With rev-vdW-DF2, we obtain for CdLiBO3 (P-1) a V/N of 11.1 A^3/atom. In the lab, it shows a volume of 10.99 Å³/atom (diffraction).
Calculations on Al3CuY2 (R-3m) with r²SCAN yield a net spin moment of 0.00 μB per atom.
Calculations on the (10-12) Na2SO3 surface (P-3) with r²SCAN yield a surface energy γ of 0.43 J/m2.
Calculations on SnLa3S6 (Cmc21) with r²SCAN+rVV10 yield a formation energy of -1.98 eV atom⁻¹.
Calculations on Ga4CdBaO8 (Imm2) with r²SCAN yield a ρ of 5.69 g cm⁻³, a decomposition energy (negative if stable) of 22 meV/atom and a cohesive energy of 4.80 eV atom⁻¹.
Calculations on In2AlP3 (Imm2) (temperature: 300, grain: 20) with HSE06 yield a lattice thermal conductivity along the most conductive direction at 300 K from the Boltzmann transport equation with HSE06 of 42.50 W m⁻¹ K⁻¹, a mean phonon thermal conductivity κph at 300 K for isotopically pure material (Boltzmann transport, HSE06) of 35.33 W m⁻¹ K⁻¹, a four-phonon scattering fraction for heat-carrying phonons at 300 K (BTE, HSE06) of 10.8 %, a phonon mean-free-path at a normalised accumulated thermal conductivity of 0.5 at 300 K (Peierls–Boltzmann equation, HSE06) of 562.1 nm, a κL along a at 300 K (HSE06, BTE) of 42.50 W m⁻¹ K⁻¹ and a HSE06-BTE κl ∥ b at 300 K of 31.86 W m⁻¹ K⁻¹.
Calculations on CrAgO4 (P-1) (temperature: 300) with HSE06 yield a four-phonon scattering fraction for heat-carrying phonons at 300 K (BTE, HSE06) of 48.3 % and a phonon mean-free-path at a normalised accumulated thermal conductivity of 0.5 at 300 K (Peierls–Boltzmann equation, HSE06) of 3.4 nm.
Calculations on La4O4Se3 (Amm2) with an optimally tuned hybrid (PBE-based) yield a tuned short-range Fock exchange fraction α of 29.9 % and a ⟨r²⟩ − ⟨r⟩² of the Wannier function used for tuning of 2.69 Å².
With r²SCAN, we obtain for the (100) PbNaF3 surface (Pnma) a surface energy γ of 0.32 J/m2.
With HSE06, we obtain for Sn2Lu2O7 (Fd-3m) a theoretical min. direct gap of 4.42 eV and a theoretical electronic band gap Eg with SOC included of 4.40 eV.
Calculations on In5Rh3Y2 (Cmc21) with r²SCAN yield a rigidity modulus of 27 GPa and an E of 75 GPa.
Calculations on the (10-11) SnTi4N3 surface (P63/mmc) with r²SCAN yield a surface energy γ of 1.60 J/m2.
Calculations on ZnCu3Mg2 (P63/mmc) with r²SCAN yield a V/N of 14.4 A^3/atom.
With r²SCAN+U, we obtain for FeDyO3 (Pnma) a bulk modulus B0 of 197 GPa.
Calculations on Y3AlO6 (Cmc21) with Boltzmann equation in the hybrid HSE06 yield a fractional contribution of the wave-like channel to κph at T = 300 K (BTE, HSE06 force constants) of 10.28 %, a lattice thermal conductivity anisotropy ratio κ_max/κ_min at 300 K (BTE, HSE06) of 1.83, a HSE06 Boltzmann-transport lattice thermal conductivity κl along the poorest-conducting direction at 300 K of 3.22 W m⁻¹ K⁻¹, an average fractional linewidth Γ/ω at T = 300 K from the HSE06 phonon BTE of 1.99 % and a Tr(κph)/3 at 300 K at the HSE06 level of 4.56 W m⁻¹ K⁻¹.
Calculations on cotunnite-type SrH2 (Pnma) with Boltzmann equation in r²SCAN yield a relative coherence contribution to the lattice thermal conductivity at 300 K (BTE, r2SCAN) of 2.00 %, a lattice thermal conductivity anisotropy ratio κ_max/κ_min at 300 K (BTE, r2SCAN) of 1.14, a 300 K lattice thermal conductivity (LTC) in the lowest-κ direction from r2SCAN Boltzmann transport calculations of 8.35 W m⁻¹ K⁻¹, a mean phonon Γ/ω at 300 K (r2SCAN BTE) of 2.90 % and a BTE-calculated mean phonon thermal conductivity κph at 300 K using the r²SCAN functional of 8.75 W m⁻¹ K⁻¹.
With r²SCAN+rVV10, we obtain for the (01-15) surface of Pb3Te4 (R-3m) a surface energy γ of 0.27 J/m2.
Calculations on GaZn2AgS4 (I-42m) with HSEsol yield a net spin moment of 0.00 μB per atom.
With r²SCAN, we obtain for NaPd2Te3 (P-3m1) a V/N of 27.2 A^3/atom.
With r²SCAN+rVV10, we obtain for CaCdZn2Se4 (I-42m) a ρ of 4.67 g cm⁻³, a decomposition energy (negative if stable) of 140 meV/atom and a cohesive energy of 3.25 eV atom⁻¹.
Calculations on FeLi4SbO6 (C2) with r²SCAN+U yield a ρ of 4.48 g cm⁻³ and a decomposition energy (negative if stable) of -9 meV/atom.
With DD-r²SCANH with spin-orbit coupling, we obtain for TiLu2O5 (Cmcm) a theoretical energy band gap of 5.71 eV.
Calculations on BaCs2Br4 (I-42d) with r²SCAN+rVV10 yield a ρ of 4.47 g cm⁻³, a decomposition energy (negative if stable) of 29 meV/atom and a cohesive energy of 3.63 eV atom⁻¹. Experimentally, BaCs2Br4 (phase not stated) has a density of 4.4 g/cm³ (Eu-doped).
Calculations on the (310) Ti4ScN4 surface (I4/m) with r²SCAN yield a surface energy γ of 1.61 J/m2.
With r²SCAN+rVV10, we obtain for BiIn2Se (I41/amd) a rigidity modulus of 25 GPa and an E of 65 GPa.
Calculations on Mg2PtO4 (Imma) with r²SCAN+rVV10 yield a theoretical energy band gap of 1.51 eV.
Calculations on ZrBaO3 (I4/mcm) with harmonic phonons in HSE06 (as a correction to r²SCAN's) yield a lowest HSE06 optical phonon frequency at Γ (negative if imaginary) of 13 cm^-1, a highest Γ-point phonon frequency without LO-TO splitting (HSE06) of 810 cm^-1, a lowest phonon frequency at cell-doubling wavevectors (HSE06, negative if imaginary) of 74 cm^-1, a frequency of the most unstable phonon mode in HSE06 (negative, or 0 if all modes are stable) of 0 cm^-1, a phonon ω_max (HSE06) of 810 cm^-1 and a HSE06 mean phonon frequency ⟨ω⟩ of 281.1 cm^-1. Experimentally, ZrBaO3 (cubic perovskite, Pm-3m) has a highest zone-centre phonon of 516 cm⁻¹ (single crystal, infrared reflectivity with Kramers-Kronig analysis).
Calculations on Mo2Mg4O9 (P-3c1) with HSE06 (remark: without LO-TO splitting) yield a highest phonon wavenumber at q = 0 (without LO–TO splitting) of 802 cm^-1.
With r²SCAN+rVV10, we obtain for As2Te2Se (R-3m) a formation energy of -0.05 eV atom⁻¹.
With r²SCAN+rVV10, we obtain for MnP-type ZrTe (Pnma) an ωp,a of 1.99 eV, a plasma frequency along the b axis of 2.25 eV, a plasma energy along the c direction of 1.69 eV and a maximum directional plasma frequency ωp,max of 2.25 eV.
Calculations on MgGa2SiN4 (Pmn21) with r²SCAN with independent particles and G0W0's gap, at 589 nm yield a double refraction at 589 nm (if that is longer than the direct-gap wavelength) of 0.016 and a sub-direct-gap refractive index n(589 nm) of 2.09.
Calculations on HfSi2O6 (C2/c) with Boltzmann equation in r²SCAN yield a relative coherence contribution to the lattice thermal conductivity at 300 K (BTE, r2SCAN) of 3.00 %, a maximum-to-minimum directional phonon thermal conductivity ratio at 300 K from the r²SCAN functional of 1.54, a κ_lat along the lowest-conductivity axis (T = 300 K, r²SCAN) of 8.86 W m⁻¹ K⁻¹, a r2SCAN average phonon linewidth-to-frequency ratio at 300 K of 1.1 % and a BTE-calculated mean phonon thermal conductivity κph at 300 K using the r²SCAN functional of 10.75 W m⁻¹ K⁻¹.